Calculated properties

At the DFT (r2SCAN) level, Ta2VMo (P4/mmm) shows a dNN(Ta–Mo) of 2.77 angstrom and a dNN(Ta–V) of 2.78 angstrom.
At the DFT (r2SCAN) level, Al3GaCu4La2 (P-4m2, no. 115) shows a R at λ = 450 nm of 50 %, a R at λ = 550 nm of 51 %, a R at λ = 633 nm of 53 % and a R at λ = 650 nm of 54 %.
According to DFT (r2SCAN), cotunnite HfO2 (Pnma, no. 62) has a shear elastic modulus of 104 GPa, a Young's modulus (Y) of 275 GPa, a Poisson's coefficient ν of 0.32, a ρ_calc of 11.8 g/cm³, a bulk modulus under hydrostatic loading of 248 GPa and a universal elastic anisotropy (AU) of 0.56. Measurements on it find a bulk modulus of 340 GPa (PbCl2 type). Measurements on HfO2 (P21/c) find a shear modulus of 109.2 GPa (powder, sonic resonance at room temperature). Measurements on HfO2 (monoclinic, P21/c) find a Young's modulus of 240 GPa (298 K). Measurements on HfO2 (phase not stated) find a Poisson's ratio of 0.2 and a density of 10.2 g/cm³.
At the r²SCAN+rVV10 level, ordered MgTe0.5Se0.5 (I-42d, no. 122) shows a convex hull distance ΔE_hull of 22 meV per atom, a cohesion energy of 3.44 eV per atom, a ρ_calc of 3.59 g/cm³ and a heat of formation with spin-orbit effects included of -1.223 eV per atom.
At the hybrid DFT (HSE06) level, P2TeS6 (R3, no. 146) shows a computed energy gap of 2.0 eV.
According to DFT (r2SCAN), Sc6Ge2TeS3 (C2/m, no. 12) has a worst-axis resistivity scaling figure of merit ρ0 × λ of 39.5 ×10⁻¹⁶ Ω m².
According to DFT (r2SCAN), Ti2Si3 (Fmmm, no. 69) has an unscreened Drude plasma frequency ħω_p of 2.46 eV, a minimum Drude plasma frequency over polarization directions of 2.24 eV, a lowest plasmon energy ħω_pl of 19.42 eV, an αs (opaque sample) of 46 %, a visible light transmittance of a 10 nm film of 25 % and a hyperbolic window width of 0.00 eV.
At the r²SCAN+rVV10 level, PuOBr2 (Immm, no. 71) shows an electron effective mass along the a axis of 1.3 m₀ and an electron effective mass along [010] of 12 m₀.